Simulation summary

At the revPBE level, kamiokite (Mo$_{3}$Fe$_{2}$O$_{8}$) shows an a-axis lattice constant of 5.840 Å and a length of lattice vector c of 10.061 Å. Experiment gives Mo3Fe2O8 (P63mc) a = 5.773, c = 10.054 Å (hexagonal kamiokite, paramagnetic, 300 K, powder X-ray diffraction refinement).

At the revPBE level, B2 AlRh shows an a-axis lattice constant of 3.015 Å. When AlRh (Pm-3m) is measured, a = 2.986 Å (CsCl type).

At the DFT (PBE) level, brownmillerite Fe$_{2}$Ca$_{2}$O$_{5}$ shows an a-axis lattice constant of 5.479 Å, a cell parameter along the b axis of 14.810 Å and a length of lattice vector c of 5.579 Å. Measurements on it find a = 5.425, b = 14.784, c = 5.593 Å (300 K, diffraction, on the paper's own axes).

According to PBE0, VInO$_{4}$-III has an a-axis lattice constant of 5.718 Å, a cell parameter along the b axis of 8.575 Å and a length of lattice vector c of 6.657 Å. In experiments on VInO4 (Cmcm), a = 5.758, b = 8.53, c = 6.587 Å (powder X-ray diffraction, on the paper's own axes).

At the HSEsol level, hexagonal WC (No. 187) shows an a-axis lattice constant of 2.885 Å and a length of lattice vector c of 2.815 Å. Measurements on it find a = 2.906, c = 2.836 Å (298 K, grains in Co-bonded hard alloy, nitrided, X-ray diffraction).

At the BEEF-vdW level, tetragonal TlInSe2 (I4/mcm) shows an a-axis lattice constant of 8.355 Å and a length of lattice vector c of 7.035 Å. Measurements on TlInSe2 (I4/mcm) find a = 8.084, c = 6.844 Å (TlSe type, 298 K, X-ray powder diffraction).

At the LAK level, chalcopyrite GaCuS$_{2}$ shows an a-axis lattice constant of 5.416 Å and a length of lattice vector c of 10.634 Å. Measurements on GaCuS2 (I-42d) find a = 5.36, c = 10.49 Å (chalcopyrite, 298 K).

At the revPBE+D3 level, C15 Pt$_{2}$La shows an a-axis lattice constant of 7.731 Å. As measured, it has a = 7.774 Å (diffraction).

According to hybrid DFT (HSE06), orthorhombic BaH$_{2}$ has an a-axis lattice constant of 6.822 Å, a cell parameter along the b axis of 4.141 Å and a length of lattice vector c of 7.844 Å. In the lab, it shows a = 6.81, b = 4.168, c = 7.87 Å (powder X-ray diffraction, on the paper's own axes).

According to DFT (r2SCAN), matlockite-type BiOI has an a-axis lattice constant of 4.005 Å and a length of lattice vector c of 9.616 Å. Measurements on BiOI (P4/nmm) find a = 3.984, c = 9.128 Å (tetragonal).

At the r2SCANh level, NdAlGe (I41md) shows an a-axis lattice constant of 4.265 Å and a length of lattice vector c of 14.624 Å. Experimentally, it has a = 4.231, c = 14.636 Å (tetragonal LaPtSi type, 173 K, single crystal x-ray diffraction).

According to r2SCAN+D3, PbFe12O19 (P63/mmc) (remark: D3 may have made this false) has an a-axis lattice constant of 5.852 Å and a length of lattice vector c of 22.922 Å. Experimentally, PbFe12O19 (P63/mmc) has a = 5.889, c = 23.11 Å (magnetoplumbite).

At the B3LYP level, PdSc (No. 221) shows an a-axis lattice constant of 3.333 Å. When it is measured, a = 3.282 Å (CsCl type).

At the optB86b-vdW level, Sn$_{2}$Ir (No. 225) shows an a-axis lattice constant of 6.393 Å. When it is measured, a = 6.34 Å (cF12).

According to optB86b-vdW, RbSb (P212121) has an a-axis lattice constant of 7.215 Å, a cell parameter along the b axis of 7.256 Å and a length of lattice vector c of 12.788 Å. As measured, RbSb (P212121) has a = 7.315, b = 7.197, c = 12.815 Å (on the paper's own axes).

At the SCAN level, AlB2-type CrB$_{2}$ shows an a-axis lattice constant of 2.954 Å and a length of lattice vector c of 3.081 Å. When CrB2 (P6/mmm) is measured, a = 2.969, c = 3.066 Å (θ, AlB2 type).

According to revPBE, Bi2O2Se (I4/mmm) has an a-axis lattice constant of 3.950 Å and a length of lattice vector c of 12.524 Å. Experimentally, it has a = 3.886, c = 12.207 Å (high-resolution X-ray diffraction).

According to RPBE, NaClO$_{3}$ (No. 198) has an a-axis lattice constant of 6.926 Å. Experiment gives it a = 6.58 Å (G0_1 (NaClO3 type), diffraction).

According to r2SCAN0, Cs2Hg3I8 (Cm) has an a-axis lattice constant of 7.494 Å, a cell parameter along the b axis of 22.278 Å, a length of lattice vector c of 7.925 Å and a ∠(a, c) of 109.38 degrees.

At the vdW-DF3-opt2 level, chalcopyrite ZnSnAs2 (I-42d) shows an a-axis lattice constant of 5.888 Å and a length of lattice vector c of 11.836 Å. When it is measured, a = 5.851, c = 11.704 Å (chalcopyrite, 298 K).

At the hybrid DFT (HSE06) level, wurtzite CdSe shows an a-axis lattice constant of 4.349 Å and a length of lattice vector c of 7.085 Å. When CdSe (P63mc) is measured, a = 4.3, c = 7.007 Å (wurtzite).

According to BLYP, RbH$_{3}$Se$_{2}$O$_{6}$ (No. 19) has an a-axis lattice constant of 6.207 Å, a cell parameter along the b axis of 6.785 Å and a length of lattice vector c of 18.646 Å. Measurements on RbH3Se2O6 (P212121) find a = 5.919, b = 6.252, c = 17.951 Å (diffraction, on the paper's own axes).

At the vdW-DF2 level, β-SrCN$_{2}$ shows an a-axis lattice constant of 4.019 Å and a length of lattice vector c of 15.383 Å. Experimentally, SrCN2 (R-3m) has a = 3.973, c = 15.028 Å (293 K, diffraction).

According to SCAN, alpha-P$_{4}$S$_{3}$ has an a-axis lattice constant of 10.634 Å, a cell parameter along the b axis of 9.661 Å and a length of lattice vector c of 14.257 Å. In experiments on it, a = 10.456, b = 9.548, c = 13.625 Å (diffraction, on the paper's own axes).

At the r2SCAN+D3 level, YRh2 (Fd-3m) shows an a-axis lattice constant of 7.463 Å. When it is measured, a = 7.459 Å (C15 Cu2Mg type).

At the AM05 level, CdP4 (P21/c) shows an a-axis lattice constant of 5.244 Å, a cell parameter along the b axis of 5.124 Å, a length of lattice vector c of 7.612 Å and a ∠(a, c) of 99.32 degrees. Measurements on it find a = 5.27, b = 5.19, c = 7.66 Å (X-ray diffraction, on the paper's own axes).

At the SCAN level, Nb$_{2}$CAs MAX phase (No. 194) shows an a-axis lattice constant of 3.327 Å and a length of lattice vector c of 11.898 Å. Experimentally, it has a = 3.322, c = 11.911 Å (293 K, powder XRD).

At the DFT (r2SCAN) level, InNaO$_{2}$ (No. 166) shows an a-axis lattice constant of 3.244 Å and a length of lattice vector c of 16.353 Å. When InNaO2 (R-3m) is measured, a = 3.235, c = 16.35 Å (CsCl2I type).

According to r2SCAN+D4, beta-FeNaO$_{2}$ has an a-axis lattice constant of 5.687 Å, a cell parameter along the b axis of 7.167 Å and a length of lattice vector c of 5.445 Å. In the lab, FeNaO2 (Pna21) shows a = 5.672, b = 7.136, c = 5.377 Å (diffraction, on the paper's own axes).

According to r2SCAN0, chalcostibite CuSbS2 (Pnma) has an a-axis lattice constant of 6.051 Å, a cell parameter along the b axis of 3.786 Å and a length of lattice vector c of 14.684 Å. Experimentally, it has a = 6.018, b = 3.796, c = 14.495 Å (diffraction, on the paper's own axes).

At the r2SCAN+rVV10 level, marcasite-type RuSb2 (Pnnm) shows an a-axis lattice constant of 5.964 Å, a cell parameter along the b axis of 6.693 Å and a length of lattice vector c of 3.197 Å. Measurements on it find a = 5.951, b = 6.674, c = 3.179 Å (X-ray diffraction, on the paper's own axes).

According to RPBE, B1 CsF has an a-axis lattice constant of 6.325 Å. Experimentally, it has a = 6.02 Å (293 K).